According to HSE, O5Ta2 (Pmmn) has a calculated largest energy gap near the Fermi level of 3.902 eV and a calculated gap between the highest occupied and lowest unoccupied levels of 3.902 eV. When O5Ta2 (phase not stated) is measured, the band gap is 4.0 eV (n-type).
According to optB88-vdW, a neutral Se-on-Te antisite in Al2TeSe4 (I4/m) (28-atom cell) has a calculated largest energy gap near the Fermi level of 1.190 eV and a calculated gap between the highest occupied and lowest unoccupied levels of 1.190 eV.
At the RS-DDH level, MgAl2O4 (I41/amd) shows a calculated largest energy gap near the Fermi level of 8.649 eV and a calculated gap between the highest occupied and lowest unoccupied levels of 8.649 eV.
At the HSE level, a neutral vacancy on the As sublattice in As2Au3K3 (R-3m) (32-site supercell) shows a calculated largest energy gap near the Fermi level of 1.469 eV and a calculated gap between the highest occupied and lowest unoccupied levels of 0.000 eV.
At the HSE level, AlIn2N4Sc (Amm2) shows a calculated largest energy gap near the Fermi level of 2.328 eV and a calculated gap between the highest occupied and lowest unoccupied levels of 2.328 eV.
At the B3LYP level, O3TiV (R3c) shows a calculated largest energy gap near the Fermi level of 1.334 eV, a calculated gap between the highest occupied and lowest unoccupied levels of 1.334 eV and a maximum atom-resolved spin moment of 2.246 μ_B.
According to HSE, Sc4InAlN6 (Pm) has a calculated largest energy gap near the Fermi level of 1.982 eV and a calculated gap between the highest occupied and lowest unoccupied levels of 1.982 eV.
According to HISS, substitutional Ti on the La site in La2O7Sn2 pyrochlore (1 out of 8) (remark: doubtful) has a calculated largest energy gap near the Fermi level of 3.484 eV. Experimentally, undoped La2O7Sn2 (pyrochlore, Fd-3m) has a band gap of 4.3 eV.
According to HSE, a neutral N vacancy (next to 2 Co) in Ca2CoCuN2 (Pmmm) (24-atom cell) has a calculated largest energy gap near the Fermi level of 1.166 eV and a calculated gap between the highest occupied and lowest unoccupied levels of 0.000 eV.
At the GGA-PBEsol level, Ge substituting for Te in NiAs-type MgTe (P63/mmc) (2.78% Ge) (remark: doubtful: the moment doesn't fit the electron count, so bands are partly filled on this k-mesh) shows a calculated largest energy gap near the Fermi level of 0.300 eV and a calculated gap between the highest occupied and lowest unoccupied levels of 0.000 eV. When undoped MgTe (F-43m) is measured, the band gap is 3.6 eV.
According to r2SCAN+rVV10+SOC, Te substituting for Se (site 2 of 3) in HfSn3S5Se3 (Cm) (1 in 6) has a calculated largest energy gap near the Fermi level of 0.311 eV and a calculated gap between the highest occupied and lowest unoccupied levels of 0.311 eV.
At the r2SCAN+rVV10 level, substitutional Br on the As site in SC16 AsGa (1 out of 16) shows a calculated largest energy gap near the Fermi level of 0.244 eV and a calculated gap between the highest occupied and lowest unoccupied levels of 0.244 eV. When undoped AsGa (sphalerite, F-43m) is measured, the band gap is 1.42 eV (298 K).
According to HSE, substitutional Ge on the As site (next to 4 Ga) in AlAs2Ga4P3 (Cm) (1 out of 6) has a calculated largest energy gap near the Fermi level of 1.494 eV and a calculated gap between the highest occupied and lowest unoccupied levels of 0.000 eV.
According to r2SCAN0, a neutral vacancy on the Te sublattice (site 1 of 6) in CdMgTe6Zn4 (P3m1) (48-site supercell) has a calculated largest energy gap near the Fermi level of 2.333 eV and a calculated gap between the highest occupied and lowest unoccupied levels of 2.333 eV.
According to DFT-LDA, Re substituting for Li in Li2O (Fm-3m) (3.85% Re) has a calculated largest energy gap near the Fermi level of 2.038 eV and a calculated gap between the highest occupied and lowest unoccupied levels of 0.866 eV. Experimentally, undoped Li2O (Fm-3m) has a band gap of 8.0 eV.
According to HSE, substitutional I on the Po site in Ba2CdO6Po (Fm-3m) (1 out of 4) has a calculated largest energy gap near the Fermi level of 0.820 eV and a calculated gap between the highest occupied and lowest unoccupied levels of 0.000 eV.